Simulation summary

| Formula | Symmetry | Case | Theory | Result | lab value |
|---|---|---|---|---|---|
| K₃Sb₂Cl₉ | P321 | ε_biax = +1.5% in the (0001) plane | HSE06@PBE | computed energy band gap 3.22 eV | - |
| Mo₅B₆ | Cmmm | ε_biax = +1% in the (010) plane | PET-OMat-S (machine-learned potential) | energy difference ΔE with respect to the unstrained lattice 2.876 meV/atom; ⟨σ_∥⟩ (tension positive) 4.838 GPa | - |
| PbZrO₃ (PZO) | Pm3̄m | at 5 GPa | rev-vdW-DF2 | volume 14.0 A^3/atom | PbZrO3 (Pbam) at ambient pressure: volume 14.27 Å³/atom (100 K, diffraction) |
| alpha-germanium telluride | R3m | ε_biax = +3% in the (0001) plane | PBE | energy difference ΔE with respect to the unstrained lattice 12.65 meV/atom; ⟨σ_∥⟩ (tension positive) 2.437 GPa | - |